First-principles data

ordered Cs0.5Rb0.5CdF3 (space group Fm-3m), ε_[111] = +1%, uniaxial
functional: HSE06@PBE
computed minimum vertical band gap: 5.091 eV

fluorite-type AuGa2
functional: PBEsol
N(E) within ~0.2 eV of E_F: 0.309 states/eV per atom
mean Fermi velocity ⟨v_F⟩: 11.25 10⁵ m/s
Hill shear modulus: 19.76 GPa
E_VRH: 55.16 GPa
C11: 104.9 GPa
C12: 80.10 GPa

Ag (space group Fm-3m), +3.6% uniaxial strain along [110]
functional: PBE
uniaxial stress (tension positive): 2.312 GPa

B1 ZnO, under biaxial strain of +2% in the (111) plane, other dimensions fixed
functional: PBE
remark: without LO-TO splitting
highest phonon wavenumber at q = 0 (without LO–TO splitting): 170 cm-1
experiment: unstrained ZnO (P63mc): highest zone-centre phonon 551.7 cm⁻¹ (single crystal, 10 K, inelastic neutron scattering)

ZrBeSi (space group P63/mmc), (11-20)-plane biaxial strain: -1%
functional: PBEsol
volume: 14 Å^3/atom

Zn2SSe (space group P-4m2), +1.5% biaxial strain in the (110) plane
functional: PBE
lattice parameter a: 3.951 Å
c-axis length: 5.672 Å
crystallographic density D_x: 4.537 g cm⁻³
mean nearest-neighbour (NN) spacing: 2.411 Å
shortest Se–neighbor distance in the first coordination shell: 2.475 Å
maximum first-shell Se–neighbour separation r_max: 2.475 Å

Sc2InN3 (space group I4/mmm), ε_[110] = -0.75%, uniaxial
functional: r2SCAN
volume: 12 Å^3/atom

Nb6CN2 (space group P-3m1), (0001)-plane biaxial strain: -1%
functional: r2SCAN
volume: 14 Å^3/atom

SiO2 (space group P3121), (0001)-plane biaxial strain: +2.4%
functional: rigid-ion Morse (force field)
volume: 13 Å^3/atom
experiment: unstrained SiO2 (P3221): volume 12.55 Å³/atom (diffraction)

rock-salt AlN
functional: GW (G0W0 from PBE)
computed bandgap energy: 6.1 eV
experiment: AlN (hexagonal): band gap 6.2 eV (300 K, direct)

ordered In0.5Ga0.5P0.5As0.5 (space group Pmm2)
functional: PBE
ΔH_f: -0.3 eV per atom

ordered AlAs0.5P0.5 (space group R-3m)
functional: WC
N(E) within ~0.2 eV of E_F: 0.324 states/eV per atom
mean Fermi velocity ⟨v_F⟩: 7.116 10⁵ m/s